First-principles data

SrO2 [Immm, No. 71]
functional: DFT (LDA)
mean atomic volume: 14.4 Å³/atom
experiment: SrO2 (I4/mmm): volume 13.76 Å³/atom (diffraction)

ordered K0.25Rb0.25Li0.5I [Amm2, No. 38]
functional: DFT-PBEsol
formation energy: -1.50 eV per atom

3R-MoS2 [R3m, No. 160], +1% uniaxial strain along [0001]
functional: r2SCAN+D3(BJ)
mean strain normal to the load axis: -0.042 %

cubic GaAs, +2.25% shear strain between [110] and [001]
functional: r2SCANh
calculated direct band gap: 1.454 eV
E_strained − E_unstrained: 2.208 meV per atom
shearing stress (τ): 1.391 GPa
experiment: unstrained GaAs (zincblende, F-43m): band gap 1.43 eV